Simulation summary

SrHfS$_3$ (space group #99) | PBEsol (remark: doubtful) | harmonic mean of the directional hole effective masses 0.767 m_e
Y2Sc3InN6 (space group P3m1) | SevenNet-l3i5 (machine-learned potential) (remark: without LO-TO splitting) | highest optical phonon frequency at Γ 612 cm⁻¹
MnFeNi$_6$ (space group #123) | PBEsol | V/N 10.7 Å³/atom
AgBiNCl (space group #160), under 2 GPa pressure | rev-vdW-DF2 | lattice parameter a 3.602 Å | c 20.29 Å | density 8.005 g/cm^3 | mean NN distance 2.498 Å | minimum first-shell distance around Cl 2.689 Å | distance from Cl to its farthest first-shell neighbor 2.689 Å
PbZrSe$_3$ (space group #194) | PET-OMAD-S (machine-learned potential) | formation energy -0.75 eV atom⁻¹
TiTe (space group #216) | SevenNet-0 (machine-learned potential) | V/N 32.5 Å³/atom [expt.: TiTe (P63/mmc): volume 20.34 Å³/atom (diffraction)]
Hf$_3$Sn$_3$N$_8$ (space group #166), ε$_{biax}$ = +1% in the (11-20) plane | PBE | energy relative to the unstrained structure 3.050 meV/atom | average in-plane stress (tensile positive) 3.517 GPa
CaC$_6$ (space group #221) | r²SCAN | DOS near E$_F$ (about ±0.2 eV) 0.503 states/eV per atom
GaP, ε$_{biax}$ = -2% in the (110) plane | LDA | conduction-band effective mass 0.36 m_e [expt.: unstrained GaP (F-43m): electron mass 0.34 m_e (minimum on [100] axis, liquid-helium temperature)]
CdI2-type SnSe$_2$ | HSEsol | calculated direct band gap 1.465 eV [expt.: smallest direct gap 1.97 eV (CdI2 type, single crystal, 77 K, allowed direct transitions, optical absorption edge)]
TiWRh$_4$ (space group #216), same cell size and shape as TiWCo$_4$ | SCAN | DOS near E$_F$ (about ±0.2 eV) 1.061 states/eV per atom
CdHgSTe (space group #156) | r²SCAN | frequency of the lowest Γ-point optical mode (negative values denote imaginary frequencies) 20.31 cm⁻¹
FeLa2BiO6 (space group R-3), +0.8% uniaxial strain along [1-100] | PBEsol | V/N 14.3 Å³/atom
In$_2$Al$_2$As$_3$Sb (space group #6) | PET-MAD-S 1.6 (machine-learned potential) | frequency of the lowest Γ-point optical mode (negative values denote imaginary frequencies) 52.71 cm⁻¹
CoAs (space group #186) | PBEsol | DOS near E$_F$ (about ±0.2 eV) 0.905 states/eV per atom | average Fermi velocity 2.104 10⁵ m/s | spin polarization ratio near the Fermi energy -27.00 % | Voigt–Reuss–Hill shear modulus 35.19 GPa | VRH-averaged elastic modulus E 96.63 GPa | highest spin magnetic moment among all atomic sites 0.313 μB
TlInP$_2$ (space group #160), ε$_{biax}$ = +2% in the (11-20) plane | PBE | frequency of the lowest Γ-point optical mode (negative values denote imaginary frequencies) 44.75 cm⁻¹